First-principles data

1. HfZr5N3 in Cmmm, neutral Hf vacancy, 36-atom cell, from the pure elements: HSE (remark: doubtful: it includes the strain energy of another functional's geometry) formation energy 4.38 eV
2. ZrSrSb2O8 in Cmmm, orthorhombic: GGA-PBEsol (remark: doubtful: two programs disagree under PBEsol) formation energy -2.16 eV/atom
3. MgYPt2P2 in P63/mmc, Lu substituting for Y, 1 in 6: GGA-PBEsol substitution energy 0.38 eV
4. NbAg2LiSe4 in P-42m, tetragonal, neutral Se-on-Nb antisite, 32-atom simulation cell, with respect to the elemental phases: HSE (remark: doubtful: it includes the strain energy of another functional's geometry) formation energy 6.25 eV
5. In2Sr6NF in Fm-3m, cubic, substitutional Sn impurity at the In site, 1 out of 8: rMS-RPBEl (remark: doubtful) density of states within about 0.4 eV of the Fermi level 0.582 states/eV per atom
6. In5Y4Ba in P4/mmm, tetragonal, (101) slab, 11.1 Å thick film: HSE calculated band gap 0.00 eV
7. NiSr2Si3 in Pmm2, orthorhombic, neutral vacancy on the Si sublattice (next to 2 Ni and 1 Si), 24-site supercell: r²SCAN density of states within about 0.4 eV of the Fermi level 0.386 states/eV per atom
8. Zn8IrMg3 in P3m1, trigonal, neutral Zn-on-Mg antisite (next to 1 Ir, 3 Mg and 12 Zn), 36-atom simulation cell, with respect to the elemental phases: PET-OMat-S (machine-learned potential) formation energy 0.76 eV
9. ScFe4Si2 in P42/mnm: HSE net magnetic moment 1.41 μB/atom
10. BaCdAsF in P4/nmm, (100) surface, 10.9 Å film: PET-MAD-S 1.6 (machine-learned potential) surface energy 0.69 J/m2
11. cinnabar (mercury sulfide) in P3221, trigonal: r2SCAN+rVV10 calculated widest gap near the Fermi level 1.654 eV, calculated gap between filled and empty levels 1.654 eV; vs lab value: band gap 2.27 eV (roughly, an optical gap, at an unstated temperature)
12. NbTa2 in I4/mmm, tetragonal, (100) slab, 6.6 Å thick film: r2SCAN+SOC work function 3.93 eV
13. NiCo2Mo in I-4m2, tetragonal, (100) slab, 5.3 Å thick film: r²SCAN net magnetic moment 0.83 μB/atom
14. Zn3SSeTe in Imm2, orthorhombic, neutral vacancy on the S sublattice, 30-site supercell: HSE calculated widest gap near the Fermi level 2.209 eV, calculated gap between filled and empty levels 2.209 eV
15. gamma-manganese tetraphosphide, substitutional Ru impurity at the Mn site (site 2 of 2), 1 out of 8: r²SCAN lattice constant a 5.111 Å, lattice constant b 10.55 Å, lattice constant c 10.95 Å, mean distance from the doped site to its 6 nearest neighbours 2.351 Å, change in volume per atom 1.630 %
16. MoTaN2 in P-3m1, trigonal, (11-20) slab, 8.6 Å thick film: DFT-LDA work function 4.04 eV
17. SnSc6Se5 in C2/m, monoclinic: GGA-PBEsol density of states within about 0.4 eV of the Fermi level 0.528 states/eV per atom
18. Al2GeTe in I-42d, tetragonal: HSE (remark: doubtful) mean electron effective mass 0.33 m_e
19. Al3Ru2 in I4/mmm, tetragonal, substitutional Nb impurity at the Ru site, 1 out of 10: MACE-MPA-0 (machine-learned potential) substitution energy 1.63 eV
20. ReMoTaSe6 in Cm, monoclinic, two-dimensional crystal, 3 ML: optB88-vdW (remark: doubtful) ionization energy 5.05 eV
21. Hf2Ti5C2N5 in P-1, triclinic, substitutional S impurity at the N site (next to 6 Ti), 1 out of 10: GGA-PBEsol substitution energy 1.94 eV
22. CdHg4SSe4 in Imm2: HSE calculated band gap 0.20 eV
23. Sc2GeSe4 in R3m, rhombohedral, neutral Ge-on-Se antisite (site 2 of 4), 28-atom simulation cell, with respect to the elemental phases: rev-vdW-DF2 (remark: doubtful: it includes the strain energy of another functional's geometry) formation energy 3.74 eV
24. Mn5Si3-type Y5Si3, substitutional Pt impurity at the Si site, 1 out of 12: DFT-LDA density of states within about 0.4 eV of the Fermi level 0.757 states/eV per atom
25. Sn5Ga3Ba2 in C222, orthorhombic, substitutional Al impurity at the Sn site (site 1 of 4), 1 out of 15: GGA-PBEsol density of states within about 0.4 eV of the Fermi level 0.457 states/eV per atom
26. RbCsSb2S4 in C2, monoclinic: HSEsol calculated smallest direct gap 2.588 eV, hole mass (harmonic mean over directions) 1.720 m_e
27. Sn4Cu5Au in P1, triclinic, neutral vacancy on the Cu sublattice (next to 4 Cu and 6 Sn), 30-site supercell: r²SCAN mean outward shift of the defect site's first shell of neighbours -0.014 Å, largest shift of a host atom 0.394 Å
28. Mo3WS4Te4 in P-6m2, hexagonal, substitutional Se impurity at the S site (next to 3 Mo), 1 out of 16: r2SCAN+rVV10 substitution energy 0.31 eV
29. NbNi3, (0001) film, about 13 Å thick, with Ta for the outermost Nb: vdW-DF density of states within about 0.2 eV of the Fermi level 0.509 states/eV per atom
30. ZnCd4Se2Te3 in Imm2, orthorhombic, neutral vacancy on the Cd sublattice (site 4 of 4), 30-atom simulation cell, with respect to the elemental phases: HSE (remark: doubtful: it includes the strain energy of another functional's geometry) formation energy 3.67 eV
31. MoRb2Cl4Br2 in I4/mmm, tetragonal: HSE calculated band gap 1.38 eV
32. NiRuMo, (010) thin film, roughly 8 angstroms thick, using the ordered phase's crystallographic axes, outermost nickel atoms replaced by copper: r²SCAN work function 4.79 eV